DFT (r2SCAN) gives NaGe in P2_1/c a hole effective mass along [010] of 0.79 m_0, a mh* at 4° from [10−1] of 0.93 m_0 and a mh* at 2° from [101] of 1.3 m_0.
r2SCAN+rVV10 shifted to the HSE06 gap predicts that C12H18MoN6O3 in R-3 has a photon energy at which the direct absorption coefficient reaches 1 μm⁻¹ of 4.95 eV, a theoretical absorption onset energy minus bandgap of 0.04 eV, a photon energy at which the direct absorption coefficient reaches 10 μm⁻¹ of 5.38 eV, an α_dir(589 nm) of 0.00 per μm and a limiting efficiency of a 0.5-micrometre-thick solar cell based on the direct absorption spectrum of 0.0 %.
r2SCAN+rVV10 predicts that AgGaGeTe4 in I-4 has a compression modulus of 34 GPa.
r2SCAN+rVV10 gives Cs2RbUS4 in P2/m an average volume per atom of 33.0 Å^3/atom.
DFT (r2SCAN) gives LaPdCuSn2 in P2_1/m a spectral width of the hyperbolic regime of 0.00 eV and an average interband contribution to Im(ε) in the 800–2500 nm range of 21.
DFT (r2SCAN) gives CeAm2O6 in P-3m1 an interband imaginary permittivity ε″ at 0.5 eV of 9.6, an interband imaginary permittivity ε″ at 0.75 eV of 8.0, an interband imaginary permittivity ε″ at 1 eV of 2.1, an interband imaginary permittivity ε″ at 1.25 eV of 4.9, an interband imaginary permittivity ε″ at 1.5 eV of 5.7 and an interband imaginary permittivity ε″ at 2 eV of 1.2.
hybrid DFT (HSE06) gives Ag3Cu3P2S8 in P1 a theoretical E_gap of 2.34 eV. Experimentally, Ag1.5Cu1.5PS4 (alloy, Pmn21) has a band gap of 2.37 eV (diffuse reflectance).
DFT (r2SCAN) gives Y6ZnSe3S2 in C2/m an Y 4d electron count per atom (filled states) of 2.2, a Zn 3d electron count per atom (filled states) of 9.9, a DOS-weighted average of E − EF over occupied Zn 3d states of -7.29 eV, a Se 4p electron count per atom (filled states) of 4.6, a DOS-weighted average of E − EF over occupied Se 4p states of -4.86 eV and a S 3p electron count per atom (filled states) of 4.7.
r2SCAN+rVV10 predicts that Cs2HgTcCl6 in R-3m has a shortest Tc–Cl distance of 2.37 Å, a shortest Hg–Cl distance of 3.39 Å and a shortest Cs–Cl distance of 3.56 Å.
r2SCAN+rVV10 predicts that Cu2InAlTe4 in I-4 has a compression modulus of 55 GPa.
DFT (r2SCAN) gives Sr2GaAl2 in C2/m a real dielectric function ε1(633 nm) of -1.5 and a dielectric loss factor ε″ at 633 nm wavelength of 14.
r2SCAN+rVV10 predicts that RbSnCl3 in Pnma has a Vzz(Rb) of 4.33 ×10²¹ V/m², a Rb-site field-gradient asymmetry parameter of 0.29, a magnitude of CQ(Rb) of 14.0 MHz, a highest pure quadrupole resonance frequency of rubidium of 7.09 MHz, a Vzz(Sn) of -15.8 ×10²¹ V/m² and a Sn-site field-gradient asymmetry parameter of 0.26.
DFT (r2SCAN) predicts that Zn2MnWN4 in I-42m has an electron DOS mass mde of 0.76 m_0, an effective density of states in the conduction band at 300 K of 1.7e+19 cm⁻³, a separation between the lowest conduction band and the next one of the same spin of 0.38 eV, a hole effective mass of 1.0 m_0, a valence band DOS mass of 1.5 m_0 and an effective valence band density of states (300 K) of 4.6e+19 cm⁻³.
r2SCAN+U gives FeScF5 in P2_1/c a highest spin moment in any atom-centred sphere of 3.39 μB, an average spin splitting within 1 eV below the valence band maximum of 0.000 eV, a mean spin splitting ⟨ΔEs⟩ of the empty bands (lowest 1 eV) of 0.004 eV and an energy by which the best altermagnetic configuration is favored over the best non-altermagnetic one of 0.0 meV per magnetic atom.
r2SCAN shifted to the HSE06 gap with spin–orbit coupling predicts that K3BiCl6 in P2_1/c has a photon energy at which the direct absorption coefficient reaches 1 μm⁻¹ of 4.01 eV, a theoretical absorption onset energy minus bandgap of 0.05 eV, a photon energy at which the direct absorption coefficient reaches 10 μm⁻¹ of 4.01 eV, an α_dir(589 nm) of 0.00 per μm and a limiting efficiency of a 0.5-micrometre-thick solar cell based on the direct absorption spectrum of 0.0 %.
DFT (r2SCAN) predicts that Tb2CuGe4O12 in P-1 has an elastic constant C11 of 131 GPa, an elastic constant C12 of 75.9 GPa, an elastic constant C13 of 85.9 GPa, an elastic constant C22 of 177 GPa, an elastic constant C23 of 85.2 GPa and an elastic constant C33 of 198 GPa.
r2SCAN+rVV10 predicts that Cs2U2PuTe6 in C2/m has an on-site magnetic moment m_U of 2.48 μB and an on-site magnetic moment m_Pu of 4.97 μB.
DFT (r2SCAN) gives In(SH)S in Pmn21 an elastic constant C11 of 109 GPa, an elastic constant C12 of 30.5 GPa, an elastic constant C13 of 48.1 GPa, an elastic constant C22 of 78.5 GPa, an elastic constant C23 of 30.6 GPa and an elastic constant C33 of 77.6 GPa.
DFT (r2SCAN) gives Zr3Ir5 in Cmmm (remark: metallic, and in good metals electrons carry most of the heat) a bulk/shear modulus ratio of 2.41, a longitudinal sound velocity of 4.88 km/s, a sound velocity vT (shear mode) of 2.52 km/s, a mean sound velocity vm of 2.82 km/s, a characteristic Debye temperature Θ of 329 K and a minimum phonon thermal conductivity of 0.85 W/m·K.
DFT (r2SCAN) predicts that Zr6MnFe5 in Immm has a volume scaling exponent of the magnetic moment of 1.96 and a bulk modulus B of 102 GPa.
r2SCAN+rVV10 gives Tl2CeSe2Cl2 in I4/mmm a formation enthalpy of -1.40 eV atom⁻¹.
r2SCAN+rVV10 predicts that Ba2CaIn2As4 in C2/m has a shortest In–As distance of 2.57 Å, a shortest Ca–As distance of 3.01 Å and a shortest Ba–As distance of 3.38 Å.
DFT (r2SCAN) gives Pd3Sn2Ge in P2_1/m a spectral width of the hyperbolic regime of 0.00 eV and an average interband contribution to Im(ε) in the 800–2500 nm range of 45.
DFT (r2SCAN) predicts that Rb2Y2PtO6 in C2/m has an average electron effective mass of 6.10 m_0.